Calculations on WNi2 (space group Cmcm) with BLYP yield a density of electronic states g(E) within roughly 0.2 eV on either side of the Fermi level of 0.735 states/eV per atom.

With DFT-PBEsol, we obtain for Ni2PdSn2 intermetallic (space group #156) (+1% isotropic strain within the (0001) plane) a density of electronic states g(E) within roughly 0.2 eV on either side of the Fermi level of 0.451 states/eV per atom, a strain energy per atom of 2.908 meV/atom and an avg. in-plane stress (+ = tension) of 2.982 GPa.

Calculations on Ru5Al2In intermetallic (space group #65) (in the Ni5Al2In lattice) with DFT-r2SCAN yield a density of electronic states g(E) within roughly 0.2 eV on either side of the Fermi level of 0.975 states/eV per atom.

With AM05, we obtain for WRu5 intermetallic (space group #189) a density of electronic states g(E) within roughly 0.2 eV on either side of the Fermi level of 0.760 states/eV per atom.

With DFT-HSE06, we obtain for rock-salt gallium telluride a density of electronic states g(E) within roughly 0.2 eV on either side of the Fermi level of 0.387 states/eV per atom and a Fermi velocity averaged over the Fermi surface of 11.68 10⁵ m/s.

Calculations on Pd3Ir (space group P63/mmc) (on the lattice of Pd3Co) with DFT-PBEsol yield a density of electronic states g(E) within roughly 0.2 eV on either side of the Fermi level of 1.677 states/eV per atom.

With DFT (LDA), we obtain for Sc2Sb (space group P4/nmm) a density of electronic states g(E) within roughly 0.2 eV on either side of the Fermi level of 0.922 states/eV per atom.

With DFT-PBEsol, we obtain for ScTa2Ga4 intermetallic (space group #139) a density of electronic states g(E) within roughly 0.2 eV on either side of the Fermi level of 0.389 states/eV per atom, a shear modulus (VRH average) of 80.03 GPa, a VRH-averaged elastic modulus E of 201.3 GPa, an elastic tensor component C11 of 213.5 GPa, an elastic tensor component C12 of 118.7 GPa and an elastic tensor component C13 of 78.06 GPa.

Calculations on MnP-type nickel monosilicide (space group #62) (shear strain of +6.75% between the [001] and [010] directions) with DFT-r2SCAN yield a density of electronic states g(E) within roughly 0.2 eV on either side of the Fermi level of 0.289 states/eV per atom, a strain energy per atom of 19.92 meV/atom and a σ_shear of 7.630 GPa.

Experiment gives Fe2B (I4/mcm) an ordered moment of 1.9 μB (tetragonal CuAl2-type, for Fe) and a magnetic anisotropy constant of -0.43 MJ/m³ (tetragonal, 293 K). Calculations on diiron boride (space group #140) with DFT-PBEsol yield a density of electronic states g(E) within roughly 0.2 eV on either side of the Fermi level of 0.836 states/eV per atom, a spin polarisation in the vicinity of the Fermi level of -11.33 %, a maximum site-projected spin moment of 1.683 Bohr magnetons, a MAE (positive for easy axis) of 0.040 meV/atom, a MAE per unit volume (positive for easy-axis anisotropy) of 0.749 MJ/m³ and an orbital magnetic moment of the most magnetic element of 0.038 Bohr magnetons.

Calculations on Cr4NbGa3 (space group I4/mmm) with MS1 yield a density of electronic states g(E) within roughly 0.2 eV on either side of the Fermi level of 0.336 states/eV per atom, a spin polarisation in the vicinity of the Fermi level of -50.36 % and a maximum site-projected spin moment of 2.546 Bohr magnetons.

With DFT-PBEsol, we obtain for ZrAg2Ga (space group Fm-3m) a density of electronic states g(E) within roughly 0.2 eV on either side of the Fermi level of 0.332 states/eV per atom and a Fermi velocity averaged over the Fermi surface of 7.054 10⁵ m/s.

With MS0, we obtain for NbPd3Pt5 (space group Imm2) (remark: doubtful: the average over energy may be far from the value at the Fermi level itself, and can even change the other way) a density of electronic states g(E) within roughly 0.2 eV on either side of the Fermi level of 0.840 states/eV per atom.

With LDA (VWN), we obtain for VS2 (space group Fmm2) a density of electronic states g(E) within roughly 0.2 eV on either side of the Fermi level of 1.032 states/eV per atom, a Fermi velocity averaged over the Fermi surface of 1.946 10⁵ m/s and a maximum site-projected spin moment of 0.000 Bohr magnetons.

With vdW-DF-cx, we obtain for Ir3Si4 (space group R-3m) a density of electronic states g(E) within roughly 0.2 eV on either side of the Fermi level of 0.284 states/eV per atom.

With SCAN, we obtain for the zirconium germanide Zr2Ge (space group #129) a density of electronic states g(E) within roughly 0.2 eV on either side of the Fermi level of 0.641 states/eV per atom.